Sc2O3 [R-3c] was studied in PBEsol, where its computed band-gap energy equals 4.1 eV. In the lab, Sc2O3 (Ia-3) shows an optical gap of 5.65 eV (polycrystal, Tauc analysis of the UV absorption edge).
Within PBEsol, orthorhombic ordered CdS0.2Se0.8 [Imm2, #44] is found to have a computed largest eigenvalue gap in the neighborhood of the Fermi level of 0.488 eV and a computed highest occupied to lowest unoccupied eigenvalue gap of 0.488 eV.
Within PBEsol, wurtzite AlN [P63mc, #186] is found to have a C44 of 111.0 GPa, a Poisson's ratio (Voigt–Reuss–Hill average) of 0.252, a longitudinal sound velocity vl (polycrystalline) of 10.51 km s⁻¹, a transverse sound velocity vt of the polycrystalline aggregate of 6.050 km s⁻¹ and a ΘD (elastic) of 914.6 K. Experiment gives it a C44 of 120 GPa (wurtzite, 300 K), a Poisson's ratio of 0.24 (ceramic, substrate material), a longitudinal speed of sound of 10127 m/s (wurtzite), a transverse speed of sound of 6.27 km/s (ceramic, density 3.23 g/cm3) and a Debye temperature of 966 K (single crystal, from elastic constants, average of measured single-crystal elastic constants).
Within vdW-DF-cx, a neutral Ge vacancy (site 4 of 5) in SiGe5N8 [Pm] (42-atom cell, from the pure elements) (remark: doubtful: it includes the strain energy of another functional's geometry) is found to have an energy of formation of 8.4 eV.
monoclinic ordered GeS0.5Se0.5 [P21/m, #11] was studied in rev-vdW-DF2, where its lattice constant a equals 4.356 Å, its b lattice parameter equals 3.789 Å, its lattice parameter c equals 10.75 Å, its ρ_calc equals 4.796 g cm⁻³, its mean nearest-neighbour distance equals 2.495 Å and its β angle of the conventional unit cell equals 90.63 degrees.
A neutral mercury monovacancy (V_{Hg}) (site 4 of 4) in triclinic Hg2ZnTe3 [P1, #1] (supercell of 24 atoms) was studied in PBEsol, where its computed highest occupied to lowest unoccupied eigenvalue gap equals 0.000 eV and its computed largest eigenvalue gap in the neighborhood of the Fermi level equals 0.280 eV.
The (001) surface of rock-salt ZrC [Fm-3m] (7.1 Å film) was studied in PBE, where its density of states within about 0.2 eV of the Fermi energy equals 0.181 states/eV per atom.
cubic ordered Sr0.75Ca0.25Pb3 [Im-3m, #229] was studied in PBE, where its V/N equals 32 Å^3/atom.
Within MEAM (force field), fcc Ti is found to have a bulk modulus B0 of 109 GPa. When Ti (hcp, P63/mmc) is measured, the bulk modulus is 107.3 GPa (single crystal, 298 K, adiabatic).
orthorhombic ordered K0.5Na0.5Ta0.5Nb0.5O3 [Pmmm, #47] was studied in PBE, where its V/N equals 13 Å^3/atom.
Within PBE+rVV10L, a neutral calcium monovacancy (V_{Ca}) (site 1 of 3) in rhombohedral Ca3SiO5 [R3m, #160] (27-atom simulation cell, with respect to the elemental phases) (remark: doubtful: it includes the strain energy of another functional's geometry) is found to have an energy of formation of 7.8 eV.
Within PBEsol, monoclinic Nb2Mo3(100) surface [C2/m, #12] (film thickness 19.6 Å) is found to have a computed band-gap energy of 0.0 eV.